SnCd₂Pb₂Se₅ in P1̄, #2 (at 3 GPa) was studied in HSE12s, where its calculated smallest direct gap equals 1.349 eV.
Al₃Co₅ in P3m1, #156 was studied in PET-OMat-S (machine-learned potential), where its Hill shear modulus equals 64.79 GPa, its VRH-averaged elastic modulus E equals 168.8 GPa, its elastic stiffness constant C11 equals 224.2 GPa, its elastic stiffness constant C12 equals 110.8 GPa, its elastic stiffness constant C13 equals 80.36 GPa and its elastic stiffness constant C33 equals 297.2 GPa.
WTaN₂ in P3̄m1, #164 (on the lattice of TaNbN2) was studied in revTPSS, where its electronic density of states near the Fermi level (within about 0.4 eV) equals 0.377 states/eV per atom.
C₃H₆N₈ in P1̄, #2 (at 0.5 GPa) was studied in HSEsol, where its calculated smallest direct gap equals 5.218 eV.
Within SevenNet-l3i5 (machine-learned potential), Cu₂Sc₃Si₄ in C2/m, #12 is found to have a heat of formation of -0.7 eV per atom.
GaHg₂CuSe₄ in Cm, #8 was studied in LDA (remark: doubtful: it includes the strain energy of another functional's geometry), where its heat of formation equals -0.2 eV per atom.
Within LDA, IrMo in Pnma, #62 (-3% uniaxial strain along [001]) is found to have an electronic density of states near the Fermi level (within about 0.4 eV) of 0.773 states/eV per atom.
GaAl₇P₂As₆ in Pmm2, #25 was studied in LDA (remark: doubtful: it includes the strain energy of another functional's geometry), where its heat of formation equals -0.5 eV per atom.
Ca2AlO4 in I4/mmm was studied in r²SCAN, where its electronic density of states near the Fermi level (within about 0.2 eV) equals 0.901 states/eV per atom.
C10H12N2 in P21/c was studied in r2SCAN+rVV10, where its volume equals 8 Å³/atom. As measured, it has a volume of 9.28 Å³/atom (298 K, diffraction).
COSe in R3m, #160 was studied in HSE06+D3, where its B0 equals 4 GPa.
Within BEEF-vdW, Pd₃CuIr₄ in Fmm2, #42 is found to have an electronic density of states near the Fermi level (within about 0.2 eV) of 1.316 states/eV per atom.
ZnCd₂Se₂Te in P3m1, #156 was studied in LDA, where its heat of formation equals -0.5 eV per atom.
Within MS1, ZnMn₆GeN₂ in P4/mmm, #123 (remark: doubtful: the cell isn't fully relaxed) is found to have an electronic density of states near the Fermi level (within about 0.2 eV) of 0.555 states/eV per atom, a spin polarization near the Fermi level of -5.06 % and a max. atomic spin moment ms of 3.362 μ_B.
Within HSE06, ScBi2Sb in Cmc21 (remark: without LO-TO splitting) is found to have an ω_max(Γ) of 210 cm-1.
Within PBEsol, HgMg₅S₄Se₂ in P3m1, #156 (-4.5% biaxial strain in the (11-20) plane) is found to have a strong optical absorption onset E_onset at 10 μm⁻¹ of 3.182 eV, a reflectance (589 nm) of 18.16 %, an optical constant n at 589 nm of 2.474, an optical extinction coefficient at a wavelength of 589 nm of 0.151, an optical constant n at 193 nm of 2.223 and an optical extinction coefficient at a wavelength of 193 nm of 1.802.
Cu2Al5 in I4/mmm (-0.75% biaxial strain in the (100) plane) was studied in v2-sregTM, where its electronic density of states near the Fermi level (within about 0.2 eV) equals 0.363 states/eV per atom.
Pd₄Pt₃La₂ in Fmmm, #69 was studied in PBEsol, where its lowest optical phonon frequency at Γ (imaginary shown as negative) equals 27.34 cm-1.
Within r²SCAN, Li3MgRe2Pd18 in I4mm is found to have a heat of formation of -0.1 eV per atom.
HgZnMg₂Se₄ in Cm, #8 was studied in r²SCAN, where its volume equals 26 Å³/atom.
BiHfCa₂O₆ in P2₁/c, #14 was studied in PBEsol, where its heat of formation equals -2.6 eV per atom.
SnBi₂CaO₆ in R3, #146 was studied in HSE06, where its calculated band gap equals 4.2 eV.
Sn₃NiEu in I4mm, #107 (+0.8% biaxial strain in the (001) plane) was studied in PBEsol, where its magnetic moment equals 1.4 μB/atom.
Al₄Nb₂Lu in I4/mmm, #139 (+2% biaxial strain in the (001) plane) was studied in PBEsol+DMFT, where its largest screened d-shell local moment in the paramagnetic phase equals 0.081 μ_B, its maximum equal-time d-shell moment equals 1.757 μ_B and its quasiparticle mass enhancement equals 1.069.
ReTiAs₂ in Pmc2₁, #26 was studied in r²SCAN, where its electronic density of states near the Fermi level (within about 0.2 eV) equals 0.491 states/eV per atom.
Ag₂Te₂O₇ in Imma, #74 (-0.75% biaxial strain in the (001) plane) was studied in MACE-MPA-0 (machine-learned potential), where its volume equals 13 Å³/atom.
Within PBEsol, Ga₆Cs in Pm3̄m, #221 (remark: without LO-TO splitting) is found to have an ω_max(Γ) of 347 cm-1.
PdSrH₆ in R3̄m, #166 was studied in DSH, where its strong optical absorption onset E_onset at 10 μm⁻¹ equals 4.022 eV, its reflectance (589 nm) equals 14.90 %, its optical constant n at 589 nm equals 2.258, its optical extinction coefficient at a wavelength of 589 nm equals 0.000, its optical constant n at 193 nm equals 1.752 and its optical extinction coefficient at a wavelength of 193 nm equals 1.306.
Within PBEsol, InMgCu₂Ag₂Sc₂ in P4̄m2, #115 (on the lattice of Sc2Ag2Cu2InGa) is found to have an electronic density of states near the Fermi level (within about 0.2 eV) of 0.525 states/eV per atom, a Hill shear modulus of 41.85 GPa, a VRH-averaged elastic modulus E of 111.9 GPa, an elastic stiffness constant C11 of 189.7 GPa, an elastic stiffness constant C12 of 51.73 GPa and an elastic stiffness constant C13 of 101.5 GPa.
Within HSE06, Ag₃IrSr₄ in R3̄m, #166 (remark: without LO-TO splitting) is found to have an ω_max(Γ) of 134 cm-1.
Within TPSS, 15R-zinc monosulfide (+4.5% biaxial strain in the (0001) plane) is found to have a conduction-band effective mass of 0.17 m_0. In experiments on unstrained ZnS (phase not stated), the electron mass is 0.28 m_e (at Γ).
Within PBEsol+D3(BJ), TlCuTe₂ in P4̄m2, #115 is found to have a Hill shear modulus of 16.52 GPa, a VRH-averaged elastic modulus E of 44.86 GPa, an elastic stiffness constant C11 of 77.44 GPa, an elastic stiffness constant C12 of 33.75 GPa, an elastic stiffness constant C13 of 45.81 GPa and an elastic stiffness constant C33 of 66.35 GPa.